DFT results

Cd2 Mg1 S3 [Immm], phosphorus on the sulfur site (site 2 of 2), site fraction 1/15 | PET-OMat-S (machine-learned potential) | substitution energy E_sub 2.22 eV
lithium orthotantalate [I-43m] | PBEsol | cell volume per atom 9.2 Å3/atom [lab value: Li3TaO4 (C2/c): volume = 9.43 Å³/atom (293 K, diffraction)]
Ag3 Cu1 Mo2 Pd10 [Amm2] | MACE-MPA-0 (machine-learned potential) | formation energy -0.06 eV per atom
ordered Sn0.5Si0.5O2 [Pc] | LAK (remark: doubtful: it includes the strain energy of another functional's geometry) | formation energy -2.29 eV per atom
ordered Sr0.25Ca0.75PdP [Pmm2] | HISS (remark: doubtful: the cell and its end members may not have kept one structure) | enthalpy of mixing ΔH_mix from the Pmc21 end members CaPdP and SrPdP 56 meV/atom
Sr2CaAg2Al7 [C2/m], neutral Sr vacancy, 36-atom cell | r²SCAN+D4 | density of states within about 0.4 eV of the Fermi energy 0.396 states/eV per atom
In4Ga4SSe7 [Cm], neutral S-on-In antisite (site 3 of 4), 48-atom cell, from the pure elements | r²SCAN+rVV10 (remark: doubtful: it includes the strain energy of another functional's geometry) | E_f 2.41 eV
Au2Cu2Sn [P4/mbm], neutral Sn vacancy, 30-atom cell, from the pure elements | HSE06 (remark: doubtful: it includes the strain energy of another functional's geometry) | E_f 1.01 eV
Br2 Cl2 Cs2 Pt1 [Pmm2], oxygen on the bromine site, site fraction 1/8 | HSE06 | theoretical largest energy gap near the Fermi level 2.366 eV | theoretical ε(lowest unoccupied) − ε(highest occupied) 2.366 eV | total magnetization of the cell 1 Bohr magnetons | highest spin moment of any atom 0.588 Bohr magnetons
AuAsO3 [C2/m], (100) surface, 9.7 Å film | HISS+SOC | EA 5.07 eV
C3 Hf7 [R-3m] | optB86b-vdW | density of states within about 0.4 eV of the Fermi energy 0.612 states/eV per atom
Ca3 Mg1 O4 [P4/mmm], nitrogen on the oxygen site (next to 6 Ca), site fraction 1/16 | LDA | theoretical largest energy gap near the Fermi level 2.962 eV | theoretical ε(lowest unoccupied) − ε(highest occupied) 0.000 eV